Calculations on TiAl7 [P2/m] with EAM (force field) yield a volume of 16.9 Å³/atom.

Calculations on Mg2Zn2SeS3 [C2] with r2SCAN yield a highest zone-centre vibration of the computed cell of 349.6 cm⁻¹ and an energy of mixing from MgZnSe2 and MgZnS2 in the I-42d structure of 4.578 meV/atom.

With LDA, we obtain for Sn3S4Se2 [C2/m] (-3% uniaxial strain along [010]) an energy relative to the unstrained cell of 7.870 meV/atom and a uniaxial stress, positive in tension of -3.797 GPa.

With PBEsol, we obtain for NaLi2Sb [R3m] an elastic constant C33 of 23.92 GPa, an elastic constant C44 of 6.33 GPa, a Poisson's ratio (Hill average) of 0.195, a longitudinal speed of sound in a polycrystal of 3.706 km/s, a transverse speed of sound in a polycrystal of 2.282 km/s and an elastic Debye temperature of 258.1 K.

With HSE03, we obtain for TiTa2Ge6 [C222] a density of states within about 0.4 eV of the Fermi level of 0.262 states/eV per atom.

Calculations on Mg2Cd3S5 [R-3m] (+2% biaxial strain in the (10-10) plane) with r2SCAN yield a theoretical smallest direct gap of 1.819 eV.

With PBEsol, we obtain for CdAl4P4Se [R3m] a bulk modulus of 79 GPa.

With HSE06, we obtain for NiAl [P6/mmm] a volume of 13.7 Å³/atom. When NiAl (Pm-3m) is measured, the volume is 11.96 Å³/atom (diffraction).

Calculations on K4GaBr5 [I4] with rSCAN yield a hole mass (harmonic mean over directions) of 1.236 m_e.

With r2SCAN+D3(BJ)-ATM, we obtain for LaTaO4 [I41/a] (at 1.5 GPa) a lowest optical phonon at the zone centre (negative if imaginary) of 62.78 cm⁻¹, a mean electronic relative permittivity of 4.195, a long-wavelength refractive index (mean over directions) of 2.048 and a birefringence (extraordinary less ordinary index) of -0.034. Experiment gives LaTaO4 (monoclinic P21/c) at ambient pressure an electronic permittivity of 4.63 (ceramic, 300 K, infrared reflectivity fit).

With PBEsol on HSE06 bands + spin-orbit coupling, we obtain for InGaN2 [P-4m2] an electron mobility at 300 K (mean over directions) of 3213 cm²/(V s), an electron mobility at 300 K (in the basal plane) of 3330 cm²/(V s), an electron mobility at 300 K (along c) of 2979 cm²/(V s), a hole mobility at 300 K (mean over directions) of 126.1 cm²/(V s), a hole mobility at 300 K (in the basal plane) of 133.9 cm²/(V s) and a hole mobility at 300 K (along c) of 110.4 cm²/(V s).

Calculations on Sc2MoAl2Ga [C2/m] (+3.6% shear strain between [010] and [100]) with PBEsol yield a lowest optical phonon at the zone centre (negative if imaginary) of 123.0 cm⁻¹.

Calculations on Pb4CGe3 [P-4m2] (-3% biaxial strain in the (001) plane) with rev-vdW-DF2 yield a lowest optical phonon at the zone centre (negative if imaginary) of 18.14 cm⁻¹.

With PBEsol, we obtain for CrB-type YSi [Cmcm] (-3% uniaxial strain along [010]) a density of states within about 0.2 eV of the Fermi level of 0.517 states/eV per atom, a mean Fermi velocity of 4.419 10⁵ m/s, an energy relative to the unstrained cell of 13.05 meV/atom and a uniaxial stress, positive in tension of -6.798 GPa.

With BLYP+D3(BJ), we obtain for CaBi2O6 [P-31m] (+1% biaxial strain in the (0001) plane) (remark: doubtful: it relaxed to a cell whose proportions differ from the given one's by over 8%) a volume of 15.4 Å³/atom.

With PET-OMAD-S (machine-learned potential), we obtain for CdRu2Al3 [P4/mmm] a volume of 14.7 Å³/atom.